Task: estimate the r²SCAN+rVV10 result for HfTiMo2O10 [P-1].
Answer: electron band mass 1.21 m₀

Task: estimate the GLLB-SC result for thoreaulite (Ta2SnO6) ((010) biaxial strain, ε = -3%) (remark: doubtful).
Answer: electron band mass 2.01 m₀

Task: estimate the r²SCAN+D3(BJ) result for C14H6Mn2O6 [P-1, triclinic] (under 6 GPa pressure) (remark: doubtful).
Answer: electron band mass 5.18 m₀

Task: estimate the HLE17 result for Bi2O2Se [I4/mmm, tetragonal] (uniaxial strain ∥ [100]: -2.4%).
Answer: electron band mass 0.21 m₀
Experiment gives unstrained Bi2O2Se (body-centred tetragonal, I4/mmm) an electron mass of 0.14 m_e (single crystal, in the basal plane, 10 K, ARPES).

Q: What does MN15-L give for NaMgAsI6 [P312]?
A: The electron band mass is 0.68 m₀.

Q: What does rVV10 give for C10H14MgN4O8 [P-1, triclinic] (under 2 GPa pressure) (remark: doubtful)?
A: The electron band mass is 2.48 m₀.

Task: estimate the optB88-vdW result for SrCu2O2 [I41/amd, tetragonal] (remark: doubtful: the result may have an error that comes from the set-up or the analysis).
Answer: electron band mass 0.46 m₀

Task: estimate the mBJ result for ordered AgIn0.5Ga0.5O2 [P312, trigonal].
Answer: electron band mass 0.40 m₀

Q: What does AM05 give for HfTa2WO10 [P4, tetragonal] (under 10 GPa pressure)?
A: The electron band mass is 1.82 m₀.

Q: What does PBEsol give for Sr5N2Se2 [C2/m, monoclinic] (under 4 GPa pressure)?
A: The electron band mass is 0.25 m₀.

Q: What does GLLB-SC give for ordered In0.5Ga0.5S0.5Se0.5 [Pmn21, orthorhombic]?
A: The electron band mass is 0.44 m₀.

Task: estimate the PBEsol result for Na2SrSe2 [P-3m1, trigonal] ((11-20) biaxial strain, ε = +2%).
Answer: electron band mass 0.21 m₀

Task: estimate the r²SCAN+rVV10 result for C20H16Br2 [P-1, triclinic] ((001) biaxial strain, ε = -1.5%).
Answer: electron band mass 1.42 m₀

Q: What does TASK give for C4O2Se4 [P21/c, monoclinic]?
A: The electron band mass is 3.53 m₀.

Q: What does GFN1-xTB (tight binding) give for B8P6SbAs [Amm2, orthorhombic] (uniaxial strain ∥ [001]: -3.6%)?
A: The electron band mass is 0.51 m₀.

Q: What does r²SCAN give for LiAgPb2S3 [Cm, monoclinic]?
A: The electron band mass is 0.29 m₀.

Q: What does r²SCAN give for Sr2ZnO3 [P-3m1, trigonal]?
A: The electron band mass is 0.36 m₀.

Q: What does PBEsol give for Tl4MnSnF12 [R-3m] (at 6 GPa)?
A: The electron band mass is 6.99 m₀.

Task: estimate the HSE06+D3(BJ) result for C14H12N2O4 [P-1, triclinic] (under 1.5 GPa pressure) (remark: doubtful: the cell's symmetry or starting geometry may have kept it from a lower structure).
Answer: electron band mass 2.19 m₀

Q: What does PBEsol give for MgCd2Zn2O5 [P1] (-2% biaxial strain in the (001) plane) (remark: doubtful: it relaxed to a cell whose proportions differ from the given one's by over 8%)?
A: The electron band mass is 0.11 m₀.

Q: What does r²SCAN give for MgAg2ZrSe4 [I-4, tetragonal] (under biaxial strain of +3.6% in the (001) plane, other dimensions fixed)?
A: The electron band mass is 0.73 m₀.

Task: estimate the GLLB-SC result for H2Ca2O3 [P-3m1, trigonal] (uniaxial strain ∥ [11-20]: -1.6%).
Answer: electron band mass 0.58 m₀

Task: estimate the PBEsol result for ordered NaMgAs0.5P0.5 [P-4m2, tetragonal].
Answer: electron band mass 0.11 m₀

Task: estimate the N12 result for ordered CdHf0.5Ti0.5O3 [R3, rhombohedral] (uniaxial strain ∥ [0001]: +3%).
Answer: electron band mass 1.08 m₀